Computed values

Formula, Symmetry, System, measured, Method, Result
ordered Ga₀.₅Al₀.₅Ge₀.₅Si₀.₅As, #156, -, -, "HSE06 with spin-orbit coupling where it matters, over all directions", conduction-band effective mass 0.39 m_e
Be₃AlPSe₃ (100) surface, #26, -, -, r²SCAN, surface energy σ 0.4 J m⁻²
LiPd₂Be₁₅ (101̄1) surface, #187, -, -, r²SCAN, surface energy σ 2.1 J m⁻²
MgBe3Se4, P-43m, (100) surface, -, r2SCAN+rVV10, surface energy σ 0.8 J m⁻²
LuAlO₃, #206, -, -, r²SCAN, B0 179 GPa
MgSb₂, #98, temperature: 300, -, Boltzmann equation in r2SCAN+rVV10, "isotropic average of the lattice thermal conductivity tensor at room temperature (Boltzmann transport, r2SCAN meta-GGA) 3.48 W/mK; lattice thermal conductivity along the least conductive direction at room temperature (BTE, r2SCAN) 3.10 W/mK; κL anisotropy (max/min) at room temperature from the r²SCAN phonon BTE 1.37; mean relative phonon linewidth at room temperature (BTE, r2SCAN) 1.10 %; proportion of κL due to wave-like phonon tunnelling at room temperature (Boltzmann equation, r2SCAN) 1.00 %"
Y7ZrW4N16, Pm, (12-1) surface, -, r²SCAN, surface energy σ 1.3 J m⁻²
MgCdSb2, P212121, -, -, r2SCAN+rVV10, net magnetization 0.0 Bohr magnetons per atom
ordered In₀.₂₅Al₀.₇₅Sb, #156, -, -, r2SCAN+rVV10, B0 54 GPa
Ti4Be5Si3, Amm2, -, -, r²SCAN, average volume per atom 12 Å³ per atom
PaAuGe, #62, -, -, r²SCAN, largest atomic magnetic moment 0.98 μB; magnetic polarization J 0.00 T; magnitude of the spin polarisation P at the Fermi energy 0.00 %; energetic preference for ferromagnetism over the lowest-lying alternative ordering -32.2 meV per magnetic atom
TlAuS, #137, -, -, r²SCAN, B0 18 GPa
Au4Cd3Zn, P-3m1, -, -, r²SCAN, net magnetization 0.0 Bohr magnetons per atom
CuTe₂, #62, -, -, GGA-PBEsol, D_calc 7.60 g/cm3; decomposition energy (negative if stable) 25 meV/atom; Fermi-level density of states 0.52 per eV per atom
fluorite-type CoSi₂, #225, -, volume = 12.87 Å³/atom (diffraction), revTPSS, average volume per atom 12 Å³ per atom
Cd₂NiO₄, #12, "temperature: 600, bands: hse06, carriers: holes, doping: 19", -, "AMSET without the carriers' screening of phonons (r2SCAN's bands fitted to HSE06's, with spin-orbit coupling)", "μh (AMSET, 600 K) 1 cm2/V·s; AMSET hole mobility along the second-best axis at 600 K 1 cm2/V·s; ratio of POP to total scattering rate for holes in the pristine crystal at T = 600 K 91 %; polar optical phonon scattering rate of holes in the pure crystal at 600 K 405.6 per ps; μh (p = 10¹⁹ cm⁻³, 600 K, AMSET) 1 cm2/V·s; σ (p = 10¹⁹ cm⁻³, 600 K, AMSET) 2 S/cm"